Simulation summary

palladium platinum cobalt oxide Pd<sub>2</sub>PtCo<sub>3</sub>O<sub>6</sub> (space group C2/m, No. 12), at 2.5 gigapascals by DFT (PBE) → longest distance from Pt to its first shell of neighbours 1.997 Å, change in volume -1.185 %
Bi1 Sb1 Te3 (space group R3m, No. 160) by PET-OMat-S+D3(BJ) (machine-learned potential) → volume 32.9 Å³/atom
zirconium disulfide (ZrS<sub>2</sub>) (space group P-3m1, No. 164) by r2SCAN+rVV10 → shear modulus (Hill average) 25.83 GPa, Young's modulus (Hill average) 63.08 GPa, elastic constant C11 142.9 GPa, elastic constant C12 28.56 GPa, elastic constant C13 8.65 GPa
Au-Ag compound AuAg<sub>4</sub> (space group R-3m, No. 166) by PET-OMAD-S (machine-learned potential) → elastic constant C44 34.44 GPa, Poisson's ratio (Hill average) 0.357, longitudinal speed of sound in a polycrystal 3.741 km/s, transverse speed of sound in a polycrystal 1.765 km/s, elastic Debye temperature 231.6 K
zirconium ruthenium carbide ZrRuC (space group P-62m, No. 189), (11-20) plane strained biaxially by -2.4% by DFT (PBE) → strain normal to the (11-20) plane 2.250 %
Cd2 Pb8 S5 Te5 (space group Cm, No. 8) by SevenNet-0 (machine-learned potential) → formation energy -0.46 eV/atom
marcasite-type osmium diphosphide (space group Pnnm, No. 58) by DFT (PBE) → volume 15.0 Å³/atom; vs experiment: volume = 14.64 Å³/atom (diffraction)
Ge1 Mn2 O4 (space group Fd-3m, No. 227) by SevenNet-l3i5 (machine-learned potential) (remark: not the ground state) → lowest optical phonon at the zone centre (negative if imaginary) 87.15 cm⁻¹
magnesium lead selenide Mg<sub>2</sub>Pb<sub>3</sub>Se<sub>5</sub> (space group I4/mmm, No. 139) by optB88-vdW → hole mass (harmonic mean over directions) 0.209 m_e
Sr-La-Cu compound SrLaCu<sub>10</sub> (space group P6/mmm, No. 191) by DFT (PBE) → density of states within about 0.4 eV of the Fermi level 0.495 states/eV per atom
ceria (CeO<sub>2</sub>) (space group P4<sub>2</sub>/mnm, No. 136) by PET-OMat-S (machine-learned potential) → volume 16.1 Å³/atom; vs experiment: CeO2 (Fm-3m): volume = 13.19 Å³/atom (295 K, diffraction)
Ga1 In1 Se1 Te1, 2D form by DFT (LDA) (remark: doubtful) → electron affinity 4.76 eV
gallium aluminum oxide Ga<sub>3</sub>AlO<sub>6</sub> (space group Cm, No. 8), (010) plane strained biaxially by -0.5% by revPBE → mean electron effective mass 0.27 m_e
Ba3RhNbO7 (space group I4mm) by MACE-MPA-0 (machine-learned potential) → volume 15.6 Å³/atom
Hf3TiVN5 (space group Imm2), -1% uniaxial strain along [010] by DFT (PBE) (remark: doubtful) → density of states within about 0.2 eV of the Fermi level 0.555 states/eV per atom, energy relative to the unstrained cell 1.767 meV/atom, uniaxial stress, positive in tension -5.508 GPa
InGaAl2P4 (space group Pm) by PET-OMat-S (machine-learned potential) → volume 22.1 Å³/atom